First-principles data

With evGW@r2SCAN, we obtain for neutral antisite As on the Ga sublattice (site 4 of 8) in ordered GaAs0.875Sb0.125 [Pm] (32-atom cell) (remark: doubtful: the step to a band edge, which was taken from another method's bands, may not hold here) a calculated widest gap near the Fermi level of 0.740 eV and a calculated gap between filled and empty levels of 0.740 eV.
With PBEsol, we obtain for the (110) CaCuBi surface [F-43m] (11.6 Å film) a density of states within about 0.2 eV of the Fermi level of 0.106 states/eV per atom.
With RS-DDH, we obtain for Fr2PdF4 [P4/mmm] a calculated widest gap near the Fermi level of 6.722 eV and a calculated gap between filled and empty levels of 6.722 eV.
With r2SCAN, we obtain for the (11-20) LiBaBi surface [P63/mmc] (9.9 Å film) an electron affinity of 2.37 eV.
With PBEsol, we obtain for neutral antisite Co on the Ge sublattice in SrCo2GeN [Cmcm] (30-atom cell) a density of states within about 0.4 eV of the Fermi level of 0.666 states/eV per atom, a spin polarisation near the Fermi level of -2.55 %, a net spin moment of the cell of 3.811 μB and a largest spin moment on one atom of 1.843 μB.
With SevenNet-l3i5 (machine-learned potential), we obtain for Rh4CuNi3Al4 [Amm2] a volume of 15.6 Å³/atom.
Calculations on substitutional vanadium on the Zr site in a sheet of ZrS2 (6.25% V) with HSE06 (remark: doubtful) yield an ionization potential of 7.03 eV.
Calculations on Pt2PdSe6 [P-31m] with r2SCAN+D3(BJ) yield a volume of 20.3 Å³/atom.
With r2SCAN, we obtain for substitutional Mn on the Ag site in chalcopyrite AgGaS2 (1 in 8) (remark: doubtful: the moment doesn't fit the electron count, so bands are partly filled on this k-mesh) a net spin moment of the cell of 4.523 μB and a largest spin moment on one atom of 4.141 μB.
With HSE06, we obtain for the (110) surface of NbRhSb [F-43m] (4.3 Å film) a largest spin moment on one atom of 0.682 μB.
With PBEsol, we obtain for substitutional Fe on the vanadium site in lacunar spinel V4GaSe8 [F-43m] (6.25% Fe) a lattice constant a of 10.01 Å, a mean distance from the doped site to its 9 nearest neighbours of 2.588 Å and a change in volume per atom of -1.070 %.
Calculations on Ca4PBr5 [C2/m] with r2SCAN yield an electron effective mass of 0.55 m_e.
With HSE06, we obtain for the (11-20) CsICl6 surface [R-3m] (15.0 Å film) an electron affinity of 4.62 eV.
With PBEsol, we obtain for ordered LaTe0.75S0.25 [R-3m] a lowest optical phonon at the zone centre (negative if imaginary) of 60.40 cm⁻¹.
With MS-PBEl, we obtain for substitutional Mo on the Ta site in LiTaCoGa [F-43m] (1 in 8) a net spin moment of the cell of 0.988 μB and a largest spin moment on one atom of 0.287 μB.
Calculations on the neutral O vacancy (site 2 of 2) in Na5NpO6 [C2/m] (36-atom cell) with PBE0-1/3 (remark: doubtful) yield a calculated widest gap near the Fermi level of 3.755 eV.
Calculations on the (10-10) TlAlMo2O8 surface [P-3m1] (4.8 Å film) with revTPSS (remark: doubtful: it includes the strain energy of another functional's geometry) yield a surface energy of 1.83 J/m2.
Calculations on the (001) In2HfCl2Br4 surface [C2/m] (6.0 Å film) with HSE06 yield an electron affinity of 3.28 eV.
Calculations on the neutral Pb vacancy in Y5NiPb3 [P63/mcm] (36-atom cell) with PBEsol yield a density of states within about 0.4 eV of the Fermi level of 0.820 states/eV per atom.
With mBEEF, we obtain for ScNbAs [P4/nmm] a density of states within about 0.4 eV of the Fermi level of 0.618 states/eV per atom.
Calculations on a neutral Si interstitial in TiSi3O8 [P3] (36-atom cell) with DD-RSH-CAM (remark: doubtful) yield a calculated widest gap near the Fermi level of 4.607 eV.
With HSE03, we obtain for Sc2NbZn [P4/mmm] a calculated band gap of 0.00 eV.
Calculations on the (010) surface of Ti2VSi3 [Amm2] (3.7 Å film) with PBEsol yield a surface energy of 2.34 J/m2.
Calculations on the (101) surface of Hf2PdCu2 [P4/mbm] (12.3 Å film) with r2SCAN yield a surface energy of 1.99 J/m2.
Calculations on neutral antisite Cu on the Y sublattice in YCu4P2 [P42/mnm] (28-atom cell) with r2SCAN yield a density of states within about 0.4 eV of the Fermi level of 0.228 states/eV per atom.
With PET-MAD-S 1.6 (machine-learned potential), we obtain for HgZn4SeTe4 [Cm] a lowest optical phonon at the zone centre (negative if imaginary) of 29.88 cm⁻¹.
With rVV10, we obtain for a neutral Ta interstitial in Ta2Mo2Se5Te3 [P3m1] (36-atom cell, from the pure elements) (remark: doubtful: the cells may differ in a second way, such as a distortion that only some of them made, so their differences needn't come from the stated change) a formation energy of 1.51 eV.
With PET-OMAD-S+D3(BJ) (machine-learned potential), we obtain for the (010) CsTlCu2Cl4 surface [I222] (4.0 Å film) a surface energy of 0.27 J/m2.
With MEAM (force field), we obtain for VNi5 [C2/m] a lowest optical phonon at the zone centre (negative if imaginary) of 160.7 cm⁻¹.
Calculations on the (101) La9Ga4 surface [I4/m] (14.0 Å film) with PBEsol yield a surface energy of 0.96 J/m2.
In the lab, Sr2SnO4 (Cmce) shows an optical gap of 4.6 eV (roughly, at an unstated temperature, by optical absorption). Calculations on Sr2SnO4 [P42/ncm] with HSE06 yield a calculated widest gap near the Fermi level of 4.575 eV and a calculated gap between filled and empty levels of 4.575 eV.
Calculations on Pd substituting for Pt (next to 12 Pt) in MgPt7 [Fm-3m] (1 in 28) with LDA yield a density of states within about 0.4 eV of the Fermi level of 1.037 states/eV per atom.